DFT results

DFT-PBEsol gives TlInSSe [P4/mmm] (at 2 GPa) an average volume per atom of 23.8 Å³ per atom.
SCAN predicts that CrPtO2 [C2/m, monoclinic] has a total magnetic moment per atom of 0.00 μB/atom.
DFT-PBEsol gives VW2N3 [Immm, orthorhombic] (remark: not the ground state) an average volume per atom of 9.6 Å³ per atom.
PET-OMat-S (machine-learned potential) gives MnHgSSe [R3m, rhombohedral] a lowest zone-center optical phonon frequency (negative if imaginary) of 10.62 cm^-1.
When unstrained GeS (orthorhombic layered, Pnma) is measured, the hole mass is 1.59 m_e (along b, 77 K, ARPES). revPBE predicts that orthorhombic GeS [Pnma] (+2.4% biaxial strain in the (100) plane, other dimensions held) (remark: doubtful) has a hole effective mass (harmonic mean over directions) of 0.525 m_0.
In the lab, MgCu2O3 (Pmmn) shows an ordered moment of 0.32 μB (for Cu). DFT-PBEsol predicts that MgCu2O3 [Cmc21] has a near-Fermi-level density of states (DOS, window half-width ≈ 0.4 eV) of 0.788 states/eV per atom, a spin polarisation near the Fermi level of -33.82 % and a largest on-site spin moment of 0.463 μB.
DFT (r2SCAN) gives GaInCu2O4 [C2/m, monoclinic] (-1% uniaxial strain along [001]) an average volume per atom of 12.2 Å³ per atom.
DFT (LDA) gives rock-salt indium nitride [Fm-3m, cubic] a G_H of 109.8 GPa, an E_Hill of 276.1 GPa, a single-crystal elastic constant C11 of 306.5 GPa, a single-crystal elastic constant C12 of 130.8 GPa, a single-crystal elastic constant C44 of 127.5 GPa and an isotropic Poisson ratio (VRH) of 0.257.
DFT-PBE gives an ultrathin sheet of BiSnSbTe4 an E_vac − E_VBM of 5.09 eV.
WC gives OsSr2GeO6 [Fm-3m, cubic] a near-Fermi-level density of states (DOS, window half-width ≈ 0.2 eV) of 0.423 states/eV per atom, a spin polarisation near the Fermi level of -60.13 % and a largest on-site spin moment of 1.139 μB.
DFT-PBEsol gives ScTiBi2O6 [Amm2, orthorhombic] a ρ_calc of 7.508 g/cm³, an average nearest-neighbor distance ⟨d_NN⟩ of 1.983 Å, an a-axis lattice constant of 7.885 Å, a length of lattice vector b of 5.723 Å, a length of lattice vector c of 5.948 Å and a ⟨d_NN⟩ (Sc site, 6-fold coordination) of 2.086 Å.
DFT-PBE gives TaRuSr2O6 [P4/mmm, tetragonal] a near-Fermi-level density of states (DOS, window half-width ≈ 0.2 eV) of 0.295 states/eV per atom and a largest on-site spin moment of 0.664 μB.
PET-OMat-S (machine-learned potential) gives RbTiSSe [Pmm2] an E_f of -1.04 eV atom⁻¹.
Experimentally, Ta (P-421m) has a volume of 18.44 Å³/atom (295 K, diffraction). DFT-PBE predicts that hcp tantalum [P63/mmc, hexagonal] has an average volume per atom of 18.7 Å³ per atom.
PET-OMat-S (machine-learned potential) predicts that BaSr2Ti3O9 [P4/mmm] (+1.5% uniaxial strain along [110]) has a strain energy of 2.284 meV atom⁻¹ and an axial stress under uniaxial loading (tensile positive) of 3.880 GPa.
DFT-PBEsol gives KNaP2O6 [R3] a calculated E_g^dir of 4.692 eV.
GFN1-xTB (tight binding) predicts that an ultrathin sheet of tungsten diselenide has a conduction-band effective mass of 0.47 m_0.
DFT (LDA) gives GeSi3O8 [C2] a ⟨d_NN⟩ (Ge site, 4-fold coordination) of 1.732 Å.
DFT (r2SCAN) gives NiIr2Si6 [I4/mmm, tetragonal] an E_f of -0.49 eV atom⁻¹.
DFT-PBEsol predicts that an ultrathin sheet of GeBi2Te4 (on the lattice of MnBi2Te4) has a calculated energy gap of 0.99 eV.
PET-OMAD-S (machine-learned potential) predicts that InAgCs2Br3Cl3 [Cmmm, orthorhombic] has a v_t (polycrystal) of 1.527 km/s and a Debye temperature (elastic) of 161.9 K.
MACE-MPA-0 (machine-learned potential) gives Pd4GeSi3 [Pm] (+2% uniaxial strain along [100]) an average volume per atom of 15.2 Å³ per atom.
DFT-PBE gives technetium mononitride [Pm-3m, cubic] an a-axis lattice constant of 4.031 Å, a ρ_calc of 8.509 g/cm³, an average nearest-neighbor distance ⟨d_NN⟩ of 2.016 Å, a shortest Tc–neighbor distance in the first coordination shell of 2.016 Å and a longest Tc–neighbour distance in the first coordination sphere of 2.016 Å.
Measurements on unstrained BeTe (F-43m) find a smallest direct gap of 4.1 eV (298 K). GW (G0W0 from PBE) gives wurtzite beryllium telluride (+1.5% uniaxial strain along [11-20]) a calculated E_g^dir of 3.675 eV.